Simulation summary

When Laves phase CsBi2 (space group No. 227) is calculated with r2SCAN, the longitudinal velocity of sound is 2.38 km/s, the transverse speed of sound is 1.19 km/s and the Debye temp. is 116 K. When CsBi2 (Fd-3m) is measured, the Debye temperature is 123 K (single crystal, calorimetric, low-temperature specific heat). We ran AM05 on orthorhombic gadolinium aluminate and found that its calculated Eg is 3.36 eV. In experiments on it, the optical gap is 7.08 eV (host exciton energy). We ran PBE on D022 titanium trialuminide (space group No. 139) and found that its V/N is 15.9 Å3/atom. When baryte (barium sulfate) is calculated with B3LYP, the bulk modulus B is 51 GPa. Measurements on it find a bulk modulus of 55 GPa (barite, 298 K, adiabatic, Voigt-Reuss-Hill average). We ran r2SCAN on EuGa2Se4 (space group No. 70) and found that its calculated Eg (direct) is 0.37 eV. When cotunnite (lead chloride) (space group No. 62) is calculated with optB86b-vdW, the cell length a is 7.576 Å, the unit cell dimension b is 4.530 Å and the unit-cell parameter c is 9.095 Å. As measured, it has a = 7.605 Å (compiled crystal data, on the paper's own axes). When LaPd2As2 (space group No. 139) is calculated with revPBE, the V/N is 20.3 Å3/atom. We ran HSE06+D3 on Bi2MoO6 (space group No. 14) (remark: D3 may have made this false) and found that its calculated Eg is 3.63 eV. Experiment gives Bi2MoO6 (Pca21) a band gap of 2.7 eV (approximate value). When B1 manganese(II) oxide is calculated with optB88-vdW (remark: the mean of the levels into which its lower symmetry splits it), the TO phonon frequency at Γ is 163 cm-1. Measurements on it find a zone-centre TO phonon of 268 cm⁻¹ (298 K, infrared absorption). When sillenite Bi12TiO20 is calculated with HSE06, corrected for spin-orbit coupling, the calculated Eg is 3.30 eV. Experimentally, Bi12TiO20 (I23) has a band gap of 3.1 eV (sillenite, single crystal). We ran revPBE on niggliite (PtSn) and found that its cell length a is 4.206 Å and its unit-cell parameter c is 5.534 Å. Experimentally, it has a = 4.11 Å (NiAs type). When aragonite-type lead carbonate is calculated with AM05, the cell length a is 6.196 Å, the unit cell dimension b is 5.178 Å and the unit-cell parameter c is 8.491 Å. In the lab, it shows a = 5.182, b = 8.495, c = 6.144 Å (aragonite type, single crystal, 300 K, Pmcn setting, single-crystal XRD, on the paper's own axes). When Ba2GdInTe5 (space group No. 36) is calculated with BLYP, the formation enthalpy is -1.40 eV atom⁻¹. We ran rev-vdW-DF2 on Ag3VO4 (space group C2/c) and found that its formation enthalpy is -1.20 eV atom⁻¹. We ran r2SCAN0 on TaCl5 (tantalum pentachloride) (space group No. 12) and found that its cell length a is 18.966 Å, its unit cell dimension b is 18.126 Å, its unit-cell parameter c is 6.052 Å and its lattice angle β is 90.63 deg. We ran r2SCAN+U on huntite-type gadolinium iron borate and found that its μ_spin(Gd) is 6.90 Bohr magnetons and its μ_spin(Fe) is 4.04 Bohr magnetons.